| compound | symmetry | case | observed | method | remark | result |
|---|---|---|---|---|---|---|
| SnS | P21/m | - | SnS (Pnma): electron mass 0.45 m_e (density-of-states, approximate) | rev-vdW-DF2 | - | effective mass of electrons 0.21 mₑ |
| TiNb3Ga4 | Pmm2 | +3% equibiaxial strain in (001), other strain components zero | - | hybrid DFT (HSE06) | - | calculated VBM–CBM gap 0.00 eV |
| BiSb5Te9 | P3m1 | on the lattice of InSb5Te9 | - | rVV10 | - | K0 40 GPa |
| LaYNi4Ga2 | P-6m2 | +3.6% (0001) biaxial strain | - | hybrid DFT (HSE06) | - | calculated VBM–CBM gap 0.00 eV |
| MgTi2O4 | Cmcm | -1.5% biaxial strain in the (001) plane | - | MS-B86bl | - | calculated VBM–CBM gap 0.00 eV |
| Mg6Zn4CdSi | Cmmm | - | - | hybrid DFT (HSE06) | doubtful | mean density of states in a window of roughly ±0.4 eV centred on EF 0.281 states/eV per atom |
| LiLa2FeO6 | R-3 | uniaxial strain ∥ [0001]: +1.5% | - | LDA+U | not the ground state | net spin moment 0.30 μ_B/atom |
| Fe4Co8Ga3Si | Pm-3m | - | - | PET-OMat-S (machine-learned potential) | - | wavenumber of the lowest-lying optical phonon at the Brillouin zone centre (negative if imaginary) 124.5 cm-1 |
| Zr2W3TiC6 | P4mm | +2% (100) biaxial strain | - | DFT (PBEsol) | - | volume per atom 11.2 Å³/atom |
| Fe2TeSeS2 | Pm | at 4 gigapascals | - | rMS-RPBEl | doubtful: so small a gap may close between the k-points | calculated VBM–CBM gap 0.02 eV |
| Ti3Pt | Pm-3m | - | Ti3Pt (Pm-3n): volume 15.91 Å³/atom (diffraction) | DFT (LDA) | - | volume per atom 15.3 Å³/atom |
| RbScO2 | R-3m | - | - | DFT (PBEsol) | - | calculated VBM–CBM gap 3.24 eV |
| BaGa2P2O7 | R32 | - | - | DFT (PBEsol) | doubtful: the cell's symmetry or starting geometry may have kept it from a lower structure | enthalpy of formation -2.05 eV per atom |
| MgZnTe2 | Pm | - | - | hybrid DFT (HSE06) | - | calculated VBM–CBM gap 2.51 eV |
| V8CrRe | C2/m | - | - | MACE-MPA-0 (machine-learned potential) | - | enthalpy of formation -0.12 eV per atom |
| Co2SSe2 | R-3m | - | - | r2SCAN+rVV10 | - | calculated VBM–CBM gap 0.00 eV |
| MgCdGe | F-43m | - | - | DFT (r2SCAN) | - | enthalpy of formation -0.14 eV per atom |
| CaRh2Sn7 | I4/mmm | - | - | hybrid DFT (HSE06) | - | enthalpy of formation -0.43 eV per atom |
| C10H10Br4N2Pt | C2/m | in the C10H10Cl4N2Pt lattice | - | r2SCAN+D3(BJ) | doubtful | directional harmonic mean hole mass ⟨1/mh*⟩⁻¹ 2.212 mₑ |
| PbAgTeF | P4/nmm | - | - | DFT (PBEsol) | - | wavenumber of the lowest-lying optical phonon at the Brillouin zone centre (negative if imaginary) 38.67 cm-1; ε∞ (isotropic average) 12.83; polarization-averaged long-wavelength refractive index 3.582 |
| AuZn2Ag | P4/mmm | - | - | hybrid DFT (HSE06) | doubtful: it includes the strain energy of another functional's geometry | enthalpy of formation -0.16 eV per atom |
| CaAuF5 | P-1 | - | - | MVS | doubtful | directional harmonic mean hole mass ⟨1/mh*⟩⁻¹ 5.360 mₑ |
| BiNi8CuSn2 | P3m1 | - | - | PET-OMat-S (machine-learned potential) | without LO-TO splitting | top zone-centre optical mode 221 cm-1 |
| Fe2Sb3 | R-3c | -1.5% (0001) biaxial strain | - | r2SCAN+rVV10 | - | mean density of states in a window of roughly ±0.2 eV centred on EF 0.680 states/eV per atom; spin polarization near the Fermi level -27.14 %; largest atomic spin magnetic moment 2.344 Bohr magnetons |
| Hf3Rh2AuAl3 | P-62m | - | - | SevenNet-0 (machine-learned potential) | doubtful: it relaxed to a cell whose proportions differ from the given one's by over 8% | enthalpy of formation -0.81 eV per atom |
| TaAg | P4/mmm | - | - | DFT (PBEsol) | - | enthalpy of formation 0.33 eV per atom |
| PbCd3S4 | Pm | +2.25% equibiaxial strain in (001), other strain components zero | - | DFT (r2SCAN) | - | effective mass of electrons 0.30 mₑ |
| Ti3IrCo2 | P-3m1 | +3% uniaxial strain along [1-100] | - | TASK | - | net spin moment 0.44 μ_B/atom |
| Pt2B | P6_3/mmc | - | - | SCAN | - | mean density of states in a window of roughly ±0.2 eV centred on EF 0.547 states/eV per atom |
| Zn6S3SeTe2 | Cm | - | - | PET-MAD-S 1.6 (machine-learned potential) | - | K0 61 GPa |
| C15 ZrFe2 | Fd-3m | - | formation enthalpy -75 kJ/mol | DFT (PBEsol) | - | enthalpy of formation -0.31 eV per atom |
| LuSiO | R-3m | - | - | MS1 | - | volume per atom 16.3 Å³/atom |